First-principles data

When LaNaS₆Ti₂ [P4/mmm, no. 123] is calculated with DFT-PBEsol, the density is 3.620 g/cm³, the avg. NN distance r_NN is 2.524 Å, the a is 4.695 Å, the cell parameter along the c axis is 9.365 Å and the avg. NN distance at the S site (2 neighbors) is 2.354 Å.

When C₂Ge₅Pb [P3m1, no. 156] is calculated with r²SCAN+rVV10, the density is 6.111 g/cm³, the avg. NN distance r_NN is 2.205 Å, the a is 3.840 Å, the cell parameter along the c axis is 12.65 Å and the avg. NN distance at the Pb site (4 neighbors) is 2.688 Å.

When CdHgSe₂ [Pmn2₁, no. 31] is calculated with DFT-PBEsol, the density is 6.822 g/cm³, the avg. NN distance r_NN is 2.645 Å, the a is 4.328 Å, the b lattice parameter is 7.484 Å, the cell parameter along the c axis is 7.078 Å and the avg. NN distance at the Se site (4 neighbors) is 2.650 Å.

We ran DFT-PBE on TiMo [Cmmm] and found that its density is 7.494 g/cm³, its avg. NN distance r_NN is 2.674 Å, its a is 3.175 Å, its b lattice parameter is 4.665 Å, its cell parameter along the c axis is 4.303 Å and its avg. NN distance at the Ti site (8 neighbors) is 2.748 Å.

We ran DFT-PBE on HfSiO₄ (hafnium(IV) silicate) [F4̄3m, no. 216] (biaxial ε_∥ = +2%, (001) plane) and found that its density is 3.182 g/cm³, its avg. NN distance r_NN is 1.689 Å, its minimum first-shell coordination distance d_min of Hf is 1.943 Å, its maximum first-shell Hf–neighbour separation r_max is 1.943 Å and its strain perpendicular to the (001) plane is -3.119 %. In the lab, unstrained HfSiO4 (hafnon, zircon type, I41/amd) shows a density of 7 g/cm³.

When cubic sodium tetraselenoantimonate (biaxial ε_∥ = -2.4%, (001) plane) is calculated with DFT-PBE, the density is 4.001 g/cm³, the avg. NN distance r_NN is 2.729 Å, the minimum first-shell coordination distance d_min of Sb is 2.519 Å, the maximum first-shell Sb–neighbour separation r_max is 2.519 Å and the strain perpendicular to the (001) plane is 2.416 %.

When Bi₂Se₃ (bismuth triselenide) [R3̄m, no. 166] is calculated with DFT-r2SCAN, the density is 7.874 g/cm³, the avg. NN distance r_NN is 2.905 Å, the a is 4.143 Å, the cell parameter along the c axis is 27.87 Å and the avg. NN distance at the Se site (6 neighbors) is 2.935 Å. Experiment gives it a density of 7.66 g/cm³ and a = 4.129, c = 28.6 Å (C33).

When TiVCN [P3m1] is calculated with DFT-PBEsol, the density is 5.566 g/cm³, the avg. NN distance r_NN is 2.091 Å, the a is 2.842 Å, the cell parameter along the c axis is 5.324 Å and the avg. NN distance at the V site (6 neighbors) is 2.078 Å.

We ran PBE+D3(BJ) on SbScSeTe₂ [Cm, no. 8] and found that its density is 5.974 g/cm³, its avg. NN distance r_NN is 2.821 Å, its a is 19.67 Å, its b lattice parameter is 4.065 Å, its cell parameter along the c axis is 7.020 Å and its β (conventional cell) is 97.19 °.

We ran DFT-PBEsol on cubic potassium hexachlorotellurate(IV) and found that its density is 2.715 g/cm³, its avg. NN distance r_NN is 2.762 Å, its a is 10.08 Å and its avg. NN distance at the Te site (6 neighbors) is 2.533 Å. Measurements on it find a = 10.16 Å (K2PtCl6 type (J1_1)). Measurements on K2TeCl6 (phase not stated) find a density of 2.645 g/cm³.

When NiS₆Sr₂W [Fm3̄m, no. 225] is calculated with DFT-PBE, the density is 4.829 g/cm³, the avg. NN distance r_NN is 2.540 Å, the a is 9.432 Å and the avg. NN distance at the Ni site (6 neighbors) is 2.335 Å.

When Br₄Cu₅F [I4/mmm, no. 139] is calculated with DFT-PBEsol, the density is 6.117 g/cm³, the avg. NN distance r_NN is 2.347 Å, the a is 8.380 Å, the cell parameter along the c axis is 5.075 Å and the average distance from the Cu site to its first coordination shell is 2.504 Å.

We ran DFT-r2SCAN on BiO₆Sr₂Ta [Amm2, no. 38] and found that its density is 4.752 g/cm³, its avg. NN distance r_NN is 2.028 Å, its a is 7.731 Å, its b lattice parameter is 6.127 Å, its cell parameter along the c axis is 9.755 Å and its avg. NN distance at the Sr site (3 neighbors) is 2.476 Å.

When AgZr₂ [I4/mmm, no. 139] is calculated with DFT-PBE, the density is 7.515 g/cm³, the avg. NN distance r_NN is 3.037 Å, the a is 3.250 Å, the cell parameter along the c axis is 12.15 Å and the avg. NN distance at the Ag site (12 neighbors) is 3.108 Å. Experiment gives AgZr2 (I4/mmm) a = 3.246, c = 12.004 Å (diffraction).

When CHf₂N₂Zr [C2/m, no. 12] (chemically ordered, Immm) is calculated with DFT-PBE, the density is 11.14 g/cm³ and the avg. NN distance r_NN is 2.288 Å.

We ran DFT-PBEsol on Al₂As₃GaIn₃Sb₃ [Cm, no. 8] and found that its density is 5.126 g/cm³, its avg. NN distance r_NN is 2.610 Å, its a is 7.461 Å, its b lattice parameter is 12.92 Å, its cell parameter along the c axis is 7.535 Å and its β (conventional cell) is 109.3 °.